compound & symmetry & system & measured & theory & remark & result \\
\hline
ordered GaTe$_{0.5}$Se$_{0.5}$ & P6$_3$mc & - & GaTe0.5Se0.5 (alloy, monoclinic, C2/m): band gap = 1.8 eV (nanostructure, photoluminescence) & HSE06@PBE & - & calculated smallest direct gap 0.996 eV \\
HfVO$_4$ & Cmmm & (010) facet, 13.3-Å-thick slab & - & GGA-PBE & doubtful & E$_{surf}$ 0.6 J/m² \\
ordered Rb$_{0.5}$K$_{0.5}$AsF$_6$ & P$\bar{1}$ & Si on the As site, 1/4 substitution & - & GGA-PBE & doubtful & total magnetic moment per cell 0.000 μB; maximum site-projected spin moment 0.000 μB \\
Ag & - & (0001) film, about 7 Å thick, with In for the outermost Ag & - & GGA-PBE & doubtful & N(E) within ~0.2 eV of E$_F$ 0.297 states/eV per atom \\
ordered Si$_{1.5}$Ge$_{0.5}$C & C222$_1$ & (110) facet, 4.5-Å-thick slab & - & HSE03 & doubtful: the gap is so narrow that the bands may be crossed or inverted & calculated smallest direct gap 0.265 eV \\
Co2AgCu & Cm & (010) surface, 5.2 Å film & - & GGA-PBEsol & - & E$_{surf}$ 1.9 J/m² \\
WS2 & P63/mmc & sheet, 2 layers & WS2 (R3m): ionisation energy = 5.74 eV (film, 1 layer) & PBE+D3(BJ) & - & IP 5.3 eV \\
ordered Sn$_{0.5}$Ge$_{0.5}$S$_{0.5}$Se$_{0.5}$ & Pmc2$_1$ & 2D sheet, layer count 1 & - & rev-vdW-DF2 & doubtful & electron affinity 4.0 eV \\
In2SeS & P-3m1 & - & - & PET-OMat-S+D3(BJ) (machine-learned potential) & - & atomic volume 28 Å3/atom \\
ordered PbHf$_{0.75}$Zr$_{0.25}$S$_3$ & Pm & - & - & DFT-LDA & - & electron effective mass 0.67 m₀ \\
B2 MnZn & - & Ga on the Zn site, 1/16 substitution & - & GGA-PBE & - & lattice parameter a 3.025 Å; mean dopant-site bond length (CN = 8) 2.617 Å; lattice volume change on a per-atom basis 0.221 % \\
orthorhombic tridymite (SiO$_2$) & C222$_1$ & - & volume = 15.08 Å³/atom (diffraction) & Vashishta (force field) & - & atomic volume 14 Å3/atom \\
TiVGeSi$_3$ & C2 & (100) facet, 8.2-Å-thick slab & - & GGA-PBEsol & - & calculated E$_g$ 0.0 eV \\
tolbachite (CuCl$_2$) & - & - & - & LDA (VWN) & - & calculated E$_g$ 0.0 eV \\
L10 MnGa & - & (110) facet, 11.3-Å-thick slab & - & GGA-PBEsol & - & mean distance to the closest neighbouring atom 2.586 Å; film thickness (nucleus to nucleus) 9.827 Å; minimum atomic pair distance r$_{min}$ 2.554 Å \\
BeZnO$_2$ & P3m1 & (11$\bar{2}$0) facet, 5.9-Å-thick slab & - & DFT-LDA & - & electron affinity 4.0 eV \\
CoCu$_5$ & R$\bar{3}$m & neutral Cu antisite on the Co site, 24-atom simulation cell & - & WC & - & N(E) within ~0.4 eV of E$_F$ 0.665 states/eV per atom; spin polarisation near the Fermi level -51.80 %; total magnetic moment per cell 4.76 μB; maximum site-projected spin moment 1.473 μB \\
NbS$_2$ & - & neutral S-site vacancy in a sheet, 36-atom simulation cell & - & DFT-LDA & - & N(E) within ~0.4 eV of E$_F$ 0.386 states/eV per atom \\
tetradymite-type Bi$_2$Te$_2$Se & R$\bar{3}$m & 2D sheet, 3L & bulk Bi2Te2Se (R-3m): band gap = 0.3 eV & r2SCAN+D3(BJ) & - & calculated smallest direct gap 0.715 eV \\
ordered Si$_{0.5}$Ge$_{1.5}$As$_2$O & P1 & - & - & mBJ & - & electron effective mass 0.33 m₀ \\
Al$_3$NPAs & P3m1 & (11$\bar{2}$0) facet, 5.5-Å-thick slab & - & r2SCAN meta-GGA & - & calculated E$_g$ 1.0 eV \\
CsCu$_2$I$_3$ & Cmcm & Te on the I site (5-fold site), 1/12 substitution & - & GGA-PBE & - & total magnetic moment per cell 1 μB; maximum site-projected spin moment 0.158 μB \\
L12 PtFe3 & Pm-3m & (111) surface, 4.3 Å film & - & DFT-LDA & doubtful: it includes the strain energy of another functional's geometry & E$_{surf}$ 2.5 J/m² \\
NiCu$_2$ & Fm$\bar{3}$m & (111) facet, 15.9-Å-thick slab & - & vdW-DF-cx & doubtful: it includes the strain energy of another functional's geometry & E$_{surf}$ 1.3 J/m² \\
Pb3Sn2Se5 & C2/m & - & - & r2SCAN meta-GGA & - & avg. distance from Se to its 6 NNs 3.059 Å \\
α-SnO & P4/nmm & sheet, 4 layers & SnO (P4/nmm): electron affinity = 3.8 eV (printed film about 4 nm thick, UPS) & PBE+D3 & - & electron affinity 3.9 eV \\
RbBr & - & (001) film, about 10 Å thick, with K for the outermost Rb & - & vdW-DF-C09 & - & IP 5.7 eV \\
FeB & Pnma & - & volume = 8.23 Å³/atom (300 K, diffraction) & SevenNet-0 (machine-learned potential) & - & atomic volume 8 Å3/atom \\
RhCo & R$\bar{3}$m & (10$\bar{1}$0) facet, 3.8-Å-thick slab & - & r2SCAN meta-GGA & - & N(E) within ~0.2 eV of E$_F$ 1.033 states/eV per atom; spin polarisation near the Fermi level -62.56 %; maximum site-projected spin moment 2.299 μB \\
Hf$_2$ZrIn$_3$C$_6$ & P2/m & - & - & PET-OMAD-S (machine-learned potential) & - & ΔE$_f$ 0.4 eV per atom \\
InGaNAs & Pmm2 & Si on the As site, doped with 12.5% silicon, biaxially strained by -2% in the ordered crystal's own (100) plane & - & GGA-PBE & - & N(E) within ~0.4 eV of E$_F$ 0.165 states/eV per atom \\
ScLiSn & F-43m & - & - & GGA-PBEsol & - & N(E) within ~0.4 eV of E$_F$ 0.232 states/eV per atom \\